Computed values

BeZnSe2 (I-42d) by DFT-PBEsol -> ΔE (vs. Pmn21 phase) -10.48 meV atom⁻¹
GaAlSrTe4 (I222) by r2SCAN+D3(BJ) -> electron effective mass 0.26 mₑ
BCl3 (P63/m), at 3 GPa by rVV10 -> V/N 20.7 Å^3/atom [observed: BCl3 (P63/m) at ambient pressure: volume 26.21 Å³/atom (diffraction)]
6R-PbI2 by r2SCAN+rVV10 -> length of lattice vector a 4.568 Å, length of lattice vector c 21.32 Å, density 5.960 g/cm^3, mean nearest-neighbor separation 3.240 Å [observed: a = 4.557, c = 20.937 Å (diffraction); PbI2 (hexagonal (brucite type), P-3m1): density 6.16 g/cm³]
MoW2Ta2 (I4mm), +3% [100] uniaxial strain by SevenNet-l3i5 (machine-learned potential) -> V/N 16.9 Å^3/atom
SnInPt2 (P4/mmm) by DFT-r2SCAN -> V/N 18.1 Å^3/atom
AlGa2PSb2 (Imm2) by PET-OMat-S (machine-learned potential) -> bulk modulus 54 GPa
V2HfS4Se2 (P-3m1) by vdW-DF -> density of electronic states g(E) within roughly 0.2 eV on either side of the Fermi level 0.417 states/eV per atom, spin polarization around the Fermi energy 88.20 %, largest local spin magnetic moment μ_spin 1.354 Bohr magnetons